DFT results

r2SCAN+rVV10 predicts that a (110)-oriented Co3Mn4Ni surface [#123] (4.0 Å film) has a net moment of 2.93 μB per atom. hybrid DFT (HSE06) gives Li substituting for Cu in Sr2CuSi2O7 [P-421m] (1 in 4) (remark: doubtful) a calculated widest gap near the Fermi level of 2.583 eV. HISS gives a neutral gold-on-silver antisite defect (Au_Ag) in Ag4Au5Zn4 [#2] (26-atom cell) (remark: doubtful) a density of states within about 0.4 eV of the Fermi level of 0.261 states/eV per atom. DFT (LDA) predicts that the (10-10) surface of HfNb2C3 [P-3m1] (5.5 Å film) (remark: doubtful: it includes the strain energy of another functional's geometry) has a surface energy of 4.15 J/m². DFT-PBEsol predicts that a (10-10)-oriented Ca2IrMg3 surface [#194] (10.2 Å film) has a density of states within about 0.2 eV of the Fermi level of 0.680 states/eV per atom. DFT (r2SCAN) predicts that Ni7V [#38] has a volume of 10.6 Å³ per atom. DFT-PBEsol gives GeHfSi2Ti2Zr3 [#38] an energy of formation of -0.80 eV per atom. hybrid DFT (HSE06) predicts that lead on the silicon site (Pb_Si) (site 4 of 4) in Ge7Si4Sn3 [#44] (1 in 8) has a calculated widest gap near the Fermi level of 0.514 eV and a calculated gap between filled and empty levels of 0.514 eV. DFT (r2SCAN) predicts that a (11-20)-oriented CoGa4LaRh2 surface [#166] (10.4 Å film) has a work function of 4.07 eV. hybrid DFT (HSE06) predicts that indium on the palladium site (In_Pd) (site 2 of 2) in TiAl3-type Pd3V (1 in 24) (remark: doubtful) has a net spin moment of the cell of 17.45 μB. DFT-PBEsol predicts that GeOSe2Sr [#19] (remark: without LO-TO splitting) has a top optical phonon of 750 cm⁻¹. PBEsol+DMFT predicts that AsMgNi6P3 [#38] has a largest lasting moment of a d shell in the paramagnet of 0.057 μB, a largest instantaneous moment of a d shell of 1.010 μB and a mass enhancement of the quasiparticles of 1.237. hybrid DFT (HSE06) predicts that a (001)-oriented SnSr2 surface [#62] (15.0 Å film) has an electron affinity of 2.23 eV. r2SCAN+SOC predicts that the (001) surface of NbPtGe [Pnma] (7.5 Å film) has a calculated band gap of 0.00 eV. In the lab, bulk NbPtGe (Pnma) shows a band gap of 0 eV (metallic, no gap). DD-RSH-CAM predicts that Mg3O8Si2Zn [#164] has a calculated widest gap near the Fermi level of 8.293 eV and a calculated gap between filled and empty levels of 8.293 eV. optPBE-vdW predicts that cadmium on the boron site (Cd_B) in c-BN (1 in 27) has a substitution energy of 12.41 eV.